First-principles data

r2SCAN0 run on K2SeCl2Br4 [I4/m] finished: volume = 30.1 Å³/atom
PET-MAD-S 1.6 (machine-learned potential) run on rock-salt CdTe [Fm-3m], +1.5% biaxial strain in the (111) plane finished: volume = 28.7 Å³/atom [experiment: unstrained CdTe (F-43m): volume 34.01 Å³/atom (diffraction)]
r2SCAN+SOC run on Zr3W2 [I4/mmm], uniaxially strained by +1.6% along [001] finished: volume = 19.9 Å³/atom
r2SCAN meta-GGA run on ZrTi3O8 [Cm] finished: volume = 12.7 Å³/atom
HSE06+D3 run on MgGeO3 [P2_1/m], uniaxially strained by +3% along [010] finished: volume = 12.4 Å³/atom [experiment: unstrained MgGeO3 (C2/c): volume 10.88 Å³/atom (293 K, diffraction)]
HSE06 hybrid DFT run on MnFeNi4Ga2 [P4/mmm], +3% uniaxial strain along [001] (remark: doubtful: it relaxed to a cell whose proportions differ from the given one's by over 8%) finished: volume = 12.2 Å³/atom
PET-OMAD-S (machine-learned potential) run on InGa3BAs5 [R3m], at 8 GPa finished: volume = 19.9 Å³/atom
r2SCAN meta-GGA run on ZnBeSeTe [P3m1] finished: volume = 22.8 Å³/atom
SevenNet-0 (machine-learned potential) run on KF2H [R-3m] finished: volume = 17.9 Å³/atom [experiment: KF2H (I4/mcm): volume 13.68 Å³/atom (diffraction)]
r2SCAN meta-GGA run on BaSr3Hf4O12 [Amm2] finished: volume = 13.8 Å³/atom
r2SCAN meta-GGA run on Ti4Mn3Fe [I4/mmm], uniaxially strained by -0.8% along [001] finished: volume = 12.9 Å³/atom
DFT (PBEsol) run on In6AlSb7 [R3m], uniaxially strained by +1.5% along [1-100] finished: volume = 34.1 Å³/atom
r2SCAN meta-GGA run on Ga2B5N6P [R3m], biaxially strained by -1% in the (0001) plane finished: volume = 8.1 Å³/atom
PET-MAD-S 1.6+D3(BJ) (machine-learned potential) run on Rn [P6_3/mmc] finished: volume = 66.4 Å³/atom
r2SCAN meta-GGA run on Ba5Ga5Sn [P-6m2], +3.6% biaxial strain in the (0001) plane finished: volume = 32.3 Å³/atom
DFT (PBEsol) run on Ti2NbVO8F2 [Cm] finished: volume = 15.0 Å³/atom
HSE12s run on LaPt2SbAs [P4/nmm] finished: volume = 21.1 Å³/atom
DFT (PBEsol) run on Al5As2Sb3 [R-3m] finished: volume = 21.1 Å³/atom
r2SCAN+D3(BJ) run on CO2 phase III, at 6 GPa finished: volume = 10.7 Å³/atom [experiment: CO2 (Pa-3) at ambient pressure: volume 14.82 Å³/atom (150 K, diffraction)]
SevenNet-0 (machine-learned potential) run on YbNi2As2 [I4/mmm] finished: volume = 16.4 Å³/atom
HSE12s run on InGa6N4As3 [R3m] finished: volume = 16.4 Å³/atom
r2SCAN meta-GGA run on PuRu2Si2 [Fmmm], biaxially strained by +2.4% in the (001) plane (remark: not the ground state; doubtful: the cell isn't fully relaxed) finished: volume = 17.3 Å³/atom
rev-vdW-DF2 run on NbS2 [R-3m], uniaxially strained by -1% along [11-20] finished: volume = 19.7 Å³/atom
TM run on Li2SnTe3 [Imm2] finished: volume = 31.4 Å³/atom